Computed values

Calculations on Y5LiIn4 in P4/mmm ([100] axis strained uniaxially by +0.8%) with GGA-PBEsol yield a density of states within about 0.2 eV of the Fermi level of 0.686 states/eV per atom, an energy relative to the unstrained cell of 0.176 meV/atom and a uniaxial stress, positive in tension of 0.294 GPa.
Calculations on IrSn2 in Fm-3m (biaxial ε_∥ = -1.5%, (110) plane) with PET-MAD-S 1.6 (machine-learned potential) yield a volume of 21 Å³/atom. Experiment gives unstrained IrSn2 (Fm-3m) a volume of 21.22 Å³/atom (diffraction).
Calculations on Nb3Pd in Pm-3n with RPA@r2SCAN yield a formation energy of -0.2 eV/atom.
With r2SCAN+D3(BJ), we obtain for C18H16S2 in P21/c (at 1.5 GPa) a lowest optical phonon at the zone centre (negative if imaginary) of 45.14 cm⁻¹.
Calculations on W2AgTe4 in P3m1 with HSE yield a density of states within about 0.2 eV of the Fermi level of 0.165 states/eV per atom.
Calculations on Si7C5Ge2 in R3m (at 4 GPa) with GFN1-xTB (tight binding) yield a volume of 14 Å³/atom.
With GGA-PBEsol, we obtain for Bi2TeO6 in Cmce (-3% biaxial strain in the (100) plane, other dimensions held) an energy relative to the unstrained cell of 24.19 meV/atom and a mean in-plane stress, positive in tension of -9.749 GPa.
With rVV10, we obtain for Mo2Ti2S3Te5 in P3m1 (remark: without LO-TO splitting) a highest zone-center phonon of 364 cm-1.
Calculations on CaPAsO6 in P312 with vdW-DF3-opt2 (remark: doubtful) yield a hole mass (harmonic mean over directions) of 5.847 m_e.
Calculations on MnF3 in C2/c (parallel (FM) spin order) with WC yield a density of states within about 0.4 eV of the Fermi level of 0.145 states/eV per atom, a spin polarisation near the Fermi level of 99.50 % and a largest spin moment on one atom of 3.489 μB. In the lab, MnF3 (monoclinic, C2/c) shows an ordered moment of 4 μB (for Mn, 4.2 K).
Calculations on KVHFCl2 in Pmmm with SevenNet-0 (machine-learned potential) yield a bulk modulus of 34 GPa.
Calculations on Sc2Rh4GaAl in P4/mmm with GGA-PBEsol yield a lowest optical phonon at the zone centre (negative if imaginary) of 135.8 cm⁻¹.
Calculations on Hf2MnRh in P4/mmm with rSCAN (remark: doubtful) yield a mean Fermi velocity of 4.370 10⁵ m/s.
Calculations on KAlSe2 in I4/mcm with PET-MAD-S 1.6 (machine-learned potential) yield a bulk modulus of 28 GPa.
Calculations on Cu6SnO8 in Fm-3m (at 6 GPa) with r²SCAN yield a reflectance at 589 nm of 17.17 %, a refractive index at 589 nm of 2.296, an extinction coefficient at 589 nm of 0.473, a refractive index at 193 nm of 1.739 and an extinction coefficient at 193 nm of 1.062.
With HISS, we obtain for alpha-NiMoO4 (biaxial ε_∥ = +1.6%, (001) plane) a magnetic moment of 0.3 μB/atom.